Computed values

When a nanosheet of In2SeS [P21/m, no. 11] (1 ML) is calculated with HSE06@PBE, the electron affinity is 3.4 eV. When the (110) surface of rock-salt NaBr [Fm-3m, no. 225] (12.6 Å thick layer) is calculated with LDA, the electron affinity is 2.7 eV. In the lab, NaBr (Fm-3m) shows an electron affinity of 0.4 eV (experimental parameter quoted from the review by Poole et al.). We ran PBE+D3 on the (11-20) surface of In2GaP3 [P3m1, no. 156] (6.1 Å thick layer) and found that its electron affinity is 4.6 eV. When the (010) surface of HfZrO4 [P21/m] (3.6 Å film) is calculated with PBEsol, the electron affinity is 2.6 eV. When a nanosheet of Bi2BrI2Cl3 is calculated with HSE06@PBE (remark: doubtful), the electron affinity is 4.0 eV. When the (11-20) surface of ZnSiSb2 [R3m, no. 160] (8.6 Å thick layer) is calculated with PBEsol, the electron affinity is 4.5 eV. We ran LDA on a sheet of H2NiO2 [P-3m1] (2 layers) and found that its electron affinity is 1.3 eV. We ran PBE on the (11-20) surface of Al3PAs2 [P3m1, no. 156] (7.9 Å thick layer) and found that its electron affinity is 4.4 eV. We ran HSE06@PBE on a nanosheet of WSSe (remark: doubtful) and found that its electron affinity is 3.7 eV. We ran PBE on the (10-11) surface of alpha-Al2O3 [R-3c, no. 167] (6.0 Å thick layer) and found that its electron affinity is 3.2 eV. Experiment gives Al2O3 (phase not stated) an electron affinity of 1 eV. When the (110) surface of SiO2 [I-4] (6.3 Å film) is calculated with r2SCAN, the electron affinity is 4.5 eV. Experiment gives SiO2 (amorphous) an electron affinity of 0.9 eV (300 K, approximate). We ran MS2 on the (111) surface of diamond (C) (H-terminated 18.6 Å slab) and found that its electron affinity is 0.6 eV. When a nanosheet of GeBiScTe4 is calculated with PBEsol (remark: doubtful), the electron affinity is 4.8 eV. When the (001) surface of MgZr2O5 [Cmcm, no. 63] (15.6 Å thick layer) is calculated with HSE06@PBE, the electron affinity is 1.3 eV. When the (100) surface of KAg2AsO4 [I-42m, no. 121] (14.7 Å thick layer) is calculated with r2SCAN, the electron affinity is 4.5 eV. We ran LDA on the (11-20) surface of InGaNAs [P3m1, no. 156] (7.5 Å thick layer) and found that its electron affinity is 4.7 eV.